Calculated properties

r²SCAN gives AgSO$_4$·H$_2$O (space group P$\bar{1}$) a formation energy of -1.04 eV/atom.
r2SCAN+U predicts that InWO$_4$ (space group P2$_1$/c) has a formation energy of -2.04 eV/atom.
r2SCAN+rVV10 predicts that Al$_3$AsSe$_3$ (space group Cm) has a formation energy of -0.87 eV/atom.
r²SCAN predicts that TiTa$_2$C$_3$ (space group Immm) has a formation energy of -0.85 eV/atom.
r²SCAN predicts that Sc$_6$SbS$_4$ (space group Cmcm) has a formation energy of -1.77 eV/atom.
r²SCAN gives Ca2ZnPN (space group P21/m) a formation energy of -1.05 eV/atom.
r2SCAN+U predicts that ZnSnVF$_6$ (space group P$\bar{3}$1c) has a formation energy of -2.61 eV/atom.
r²SCAN gives Ba$_3$Nb$_5$O$_{15}$ (space group P4/mbm) a formation energy of -3.12 eV/atom.
r2SCAN+U gives Sr2VO4 (space group Pna21) a formation energy of -2.99 eV/atom.
r²SCAN gives Mn$_2$VS$_4$ (space group P$\bar{1}$) a formation energy of -1.05 eV/atom.
r²SCAN predicts that HfTe$_3$O$_8$ (space group Ia$\bar{3}$) has a formation energy of -1.77 eV/atom.
r2SCAN+rVV10 gives yttrium sesquichloride (space group C2/m) a formation energy of -2.24 eV/atom.
r²SCAN predicts that CdSbS$_2$Br (space group C2/m) has a formation energy of -0.64 eV/atom.
r²SCAN gives CuSbF7 (space group Imma) a formation energy of -2.26 eV/atom.
r²SCAN predicts that Bi$_{14}$Mo$_5$O$_{36}$ (space group C2) has a formation energy of -1.67 eV/atom.
r²SCAN gives BaNb2O3(AsO4)2 (space group R-3m) a formation energy of -2.34 eV/atom.
r²SCAN gives sodium yttrium borohydride (space group Cmcm) a formation energy of -0.33 eV/atom.
r²SCAN gives Hf$_5$Al$_2$C$_3$ (space group R$\bar{3}$m) a formation energy of -0.85 eV/atom.
r²SCAN predicts that CrN (space group P63/mmc) has a formation energy of -0.64 eV/atom. Experimentally, CrN (Fm-3m) has a formation enthalpy of -123.01 kJ/mol (298 K).
r²SCAN gives MgVO(AsO4) (space group P212121) a formation energy of -2.14 eV/atom.
r²SCAN predicts that beta-BaHf(PO$_4$)$_2$ has a formation energy of -3.10 eV/atom.
r²SCAN gives TlScMo2O8 (space group P-3m1) a formation energy of -2.39 eV/atom.
r²SCAN gives barium superoxide (space group C2/c) a formation energy of -1.21 eV/atom.
r²SCAN predicts that Rb$_2$LaNb$_2$O$_7$Cl (space group P4/mmm) has a formation energy of -2.95 eV/atom.
r²SCAN gives PtAg7 (space group Fm-3m) a formation energy of -0.03 eV/atom.
r²SCAN predicts that CaBiO$_3$ (space group R3) has a formation energy of -2.00 eV/atom.
r²SCAN gives ScSbO$_4$ (space group Cmmm) a formation energy of -2.55 eV/atom.
r²SCAN predicts that ScNi$_4$As$_2$ (space group P4$_2$/mnm) has a formation energy of -0.61 eV/atom.
r2SCAN+rVV10 predicts that platinum(IV) sulfate (space group C2/m) has a formation energy of -1.07 eV/atom.
r²SCAN gives terbium disulfide (space group P2$_1$/c) a formation energy of -2.02 eV/atom.
r²SCAN predicts that La$_3$AuO$_6$ (space group P2/m) has a formation energy of -2.92 eV/atom.
r2SCAN+rVV10 gives lead metavanadate (space group C2/m) a formation energy of -2.33 eV/atom. In the lab, PbV2O6 (Pnma) shows a formation enthalpy of -1842 kJ/mol (room-temperature solution calorimetry).